GGA-PBEsol predicts that Pb5S2Se2Te (Amm2) has a volume of 28.5 Å³ per atom.

r²SCAN predicts that metallic silver (Ag) (Im-3m) has a volume of 17.4 Å³ per atom. Measurements on Ag (Fm-3m) find a volume of 17.06 Å³/atom (diffraction).

LDA gives YInAlN3 (I4mm) a volume of 11.8 Å³ per atom.

GGA-PBEsol gives Ti3HfN4 (Cmmm) ((001) plane strained biaxially by +1%) a volume of 10.0 Å³ per atom.

GFN1-xTB (tight binding) predicts that Ga4AlPAs4 (R3m) has a volume of 23.2 Å³ per atom.

rigid-ion Morse (force field) predicts that SnGeSi2O8 (Pm) (at a pressure of 2.5 GPa) has a volume of 9.4 Å³ per atom.

GGA-PBE gives Gd3AlC (Pm-3m) a volume of 24.1 Å³ per atom.

GGA-PBEsol gives GeSb2SeTe3 (Imm2) a volume of 29.8 Å³ per atom.

rSCAN gives A15 V3Ga (Pm-3n) (at 16 GPa) a volume of 12.5 Å³ per atom.

PBE+D3(BJ) predicts that Sn2S3Se (P3m1) has a volume of 23.3 Å³ per atom.

GGA-PBE gives Cr3Ge (Pm-3m) a volume of 12.3 Å³ per atom.

MACE-MPA-0 (machine-learned potential) gives hafnium zirconate (HfZrO4) (Pc) a volume of 11.5 Å³ per atom.